formula & space group & case & method & remark & result & expt. \\
\hline
PbMgSSe & P4/mmm, tetragonal & - & r2SCAN & - & ρ_calc 5.886 g/cm3; mean nearest-neighbor separation 2.870 Å; lattice parameter a 4.059 Å; c-axis length 5.865 Å; ⟨d⟩ from the Mg site to its 6 NNs 2.891 Å & - \\
B2NP & P-6m2, hexagonal & - & GFN1-xTB (tight binding) & doubtful: it relaxed to a cell whose proportions differ from the given one's by over 8%; without LO-TO splitting & top zone-centre optical mode 1361 cm^-1 & - \\
HfTa2O6 & P-3m1, trigonal & - & MACE-MPA-0 (machine-learned potential) & doubtful: it relaxed to a cell whose proportions differ from the given one's by over 8% & Voigt–Reuss–Hill shear modulus 75.14 GPa; Hill Young's modulus E_H 207.7 GPa; elastic stiffness c11 388.2 GPa; elastic stiffness c12 218.6 GPa; elastic stiffness c13 270.6 GPa; elastic stiffness c33 342.0 GPa & - \\
Hf2NbN3 & P-3m1, trigonal & +1.5% uniaxial deformation along [0001] & PBEsol & - & cell volume per atom 11.1 A^3/atom & - \\
Fe2Co3Pt3 & P-4m2, tetragonal & - & EAM (force field) & - & Voigt–Reuss–Hill shear modulus 54.32 GPa; Hill Young's modulus E_H 149.6 GPa; elastic stiffness c11 242.4 GPa; elastic stiffness c12 185.0 GPa; elastic stiffness c13 184.9 GPa; elastic stiffness c33 229.4 GPa & - \\
InAlSb2 & R3m, rhombohedral & at 1 gigapascals & PBE & - & cell volume per atom 32.5 A^3/atom & - \\
W4SeTe7 & Pm, monoclinic & (001) in-plane biaxial strain of +4.5%, no out-of-plane cell relaxation & r²SCAN+D3(BJ) & - & mean density of states in a window of roughly ±0.4 eV centred on E_F 0.299 states/eV per atom; energy difference ΔE with respect to the unstrained lattice 56.01 meV/atom; mean biaxial stress (tension positive) 7.048 GPa & - \\
GaNbO4 & C2/m & - & MACE-MPA-0 (machine-learned potential) & - & cell volume per atom 13.0 A^3/atom & GaNbO4 (C2): volume = 12.59 Å³/atom (diffraction) \\